DFT results

Within r2SCAN+rVV10, MgTiO3(0001) [R-3] on MnTiO3(0001) [R-3] is found to have a work of separation of 2.39 J/m², a shortest distance across of 2.17 Å and an interface dipole of 0.115 eV.
Within r2SCAN+rVV10, Fm-3m Ag(100) on R-3m RbLaSe2(10-14), fit 2 is found to have a shortest distance across of 2.86 Å and an interface dipole of 1.43 eV.
the InP(001)/ScSi interface was studied in r2SCAN with HSE06 band edges (remark: this method failed a lab check: a barrier's change between two contacts on one III–V crystal; this method failed a lab check: a barrier's change between two nitrides or other such compounds on Si or Ge), where its electron barrier equals 0.202 eV and its hole barrier equals 1.13 eV.
Within r2SCAN+rVV10 with HSE06 band edges, KYS2(0001) [R-3m] on top of ZrO2(111) [Fm-3m] is found to have a valence offset (film less substrate) of 4.33 eV and a conduction offset (film less substrate) of 2.58 eV.
Os(0001) deposited on ZnO(10−10) (wurtzite structure) was studied in r2SCAN+rVV10 (remark: this method failed a lab check: a work of adhesion's change between two substrates), where its work of separation equals 1.85 J/m², its work of adhesion (at most twice the metal's surface energy) equals 1.85 J/m² and its contact angle equals 120 degrees.
Within r2SCAN+rVV10 with HSE06 band edges, CuScS2(11-20) [P3m1] on top of SiSe2(100) [Ibam] is found to have a valence offset (film less substrate) of 1.33 eV and a conduction offset (film less substrate) of 0.522 eV.
Within r2SCAN+rVV10 with HSE06 band edges, CuZn(110) deposited on Zr-terminated SrZrO3(101) (orthorhombic perovskite structure) is found to have an electron barrier of 2.08 eV.
Within r2SCAN+rVV10, ZrTe5(010) [Cmcm] on ZrRu(111) [Pm-3m] is found to have a work of separation of 2.47 J/m², a shortest distance across of 2.67 Å and a contact potential of 0.396 eV.
Within r2SCAN+rVV10 with HSE06 band edges, SrZrO3(100) [Pm-3m] on top of ZnGa2O4(100) [Fd-3m] is found to have a valence offset (film less substrate) of 1.64 eV and a conduction offset (film less substrate) of 2.07 eV.
InOBr on HfNI was studied in r2SCAN+rVV10 with HSE06 band edges (remark: this method failed a lab check: barrier for holes), where its hole barrier from the lower sheet into the upper equals 2.74 eV.
Within r2SCAN+rVV10 with HSE06 band edges, BN(0001) [P6_3/mmc] on top of Gd3NbO7(111) [Cmcm] (remark: 4f levels left out) is found to have a valence offset (film less substrate) of 0.0368 eV and a conduction offset (film less substrate) of 1.29 eV.
Within r²SCAN, Sr3Pd on amorphous Al2O3 (remark: a learned potential made the glass) is found to have a work function of the parted electrode of 2.55 eV.
Pt(111) [Fm-3m] on Pd7Se2(100) [P2_1/c], fit 2 was studied in r2SCAN+rVV10, where its work of separation equals 2.57 J/m², its shortest distance across equals 2.64 Å and its contact potential equals 0.632 eV.
Within r2SCAN+rVV10, YNi2(100) [Fd-3m] on CaZnF4(001) [I4_1/a] (remark: this method failed a lab check: work of separation) is found to have a work of separation of 2.88 J/m².
NaErS2(10-14) [R-3m] on SrTiO3(100) [Pm-3m] was studied in r2SCAN+rVV10, where its work of separation equals 1.77 J/m², its shortest distance across equals 2.38 Å and its interface dipole equals 0.402 eV.
Within r2SCAN+rVV10 with HSE06 band edges, Imm2 Cu2SnTe3(010) on Pnma YCuS2(100), fit 2 (remark: this method failed a lab check: a barrier's change between two metals on one substrate) is found to have an electron barrier of 1.08 eV and a hole barrier of 1.58 eV.
Within HSE, Zn2PN3 in Cmc21 is found to have a theoretical band gap of 4.2 eV. Experimentally, it has a band gap of 4.2 eV (powder, N K-edge X-ray emission and absorption spectroscopy).
ZnSe(110) [F-43m] on top of Na2Se(110) [Fm-3m] was studied in r2SCAN+rVV10 with HSE06 band edges, where its valence offset (film less substrate) equals 0.651 eV and its conduction offset (film less substrate) equals 0.0450 eV.
SrTiN2(001) [P4/nmm] on top of Sb2Se3(100) [Pnma] was studied in r2SCAN+rVV10 with HSE06 band edges, where its valence offset (film less substrate) equals 0.900 eV and its conduction offset (film less substrate) equals 1.48 eV.
TiN(100) [Fm-3m] on Sb2Te2Se(0001) [R-3m] was studied in r2SCAN+rVV10, where its shortest distance across equals 3.11 Å and its interface dipole equals -1.18 eV.
Within r²SCAN, the GaP(001)/Ti interface is found to have an interface energy of -1.70 J/m².
HfS2(0001) [P-3m1] on top of ZnPdF6(0001) [R-3] was studied in r2SCAN+rVV10 with HSE06 band edges, where its valence offset (film less substrate) equals 3.05 eV and its conduction offset (film less substrate) equals 0.996 eV.
Within r2SCAN+rVV10, P4/nmm ZrSiS(001) on Pmc21 AlGaN2(010) [wurtzite (10-10)] is found to have a shortest distance across of 1.77 Å and an interface dipole of 0.524 eV.
Within r2SCAN+rVV10 with HSE06 band edges, monolayer MoTe2 on Td-MoTe2 (remark: this method failed a lab check: a barrier's change between two contacts, against spectra) is found to have an electron barrier of 1.08 eV and a hole barrier of 0.300 eV.